Simulation summary

HSE06+D3 predicts that MgGeO3 (magnesium metagermanate) (P2_1/m, monoclinic) ((001) biaxial strain, ε = +3.6%) has a calculated electronic band gap of 4.8 eV. When unstrained MgGeO3 (Pbca) is measured, the optical gap is 5.68 eV (polycrystal, 295 K, diffuse reflectance).

PBEsol predicts that Sn2AuAg2 (P3m1, trigonal) has a calculated electronic band gap of 0.0 eV.

HSE06 gives SrAg2Al (R3m) (on the lattice of SrAg2Zn) a calculated electronic band gap of 0.0 eV.

PBEsol+D3(BJ)-ATM gives tetradymite-type Sb2SeTe2 (R-3m, rhombohedral) (external pressure of 2 GPa) a calculated electronic band gap of 0.0 eV. Measurements on Sb2SeTe2 (R-3m) at ambient pressure find a band gap of 0.34 eV (296 K, optical transmission).

evGW0@PBEsol gives Ge3Si11 (I-4m2, tetragonal) a calculated electronic band gap of 0.8 eV.

HISS+SOC gives CaSnTeO6 (P312) a calculated electronic band gap of 5.6 eV.

HSE06+D3 predicts that alpha-nitrogen (Pa-3, cubic) (external pressure of 1.5 GPa) has a calculated electronic band gap of 9.2 eV. In experiments on N2 (Pa-3), the optical gap is 8.5 eV (film, 6 K, VUV absorption).

HSE06 gives La3In2Ga (P-3m1) (+1.5% uniaxial strain along [11-20], other dimensions held) a calculated electronic band gap of 0.0 eV.

r2SCAN gives NiZrSi2 (Pmma, orthorhombic) (at the lattice parameters of ZrTiSi2) a calculated electronic band gap of 0.0 eV.

r2SCAN0 gives BaNiF6 (barium hexafluoronickelate(IV)) (R-3m, rhombohedral) (+2% [1-100] uniaxial strain, lateral dimensions fixed) a calculated electronic band gap of 4.9 eV.

HSE06+D3(BJ) predicts that monoclinic gallium(II) telluride (C2/m, monoclinic) (under uniaxial strain of +1.5% in the [010] direction) has a calculated electronic band gap of 1.5 eV. As measured, unstrained GaTe (C2/m) has a band gap of 1.66 eV (298 K).

HSE06 gives Pb2Si5C (Cmm2, orthorhombic) a calculated electronic band gap of 0.0 eV.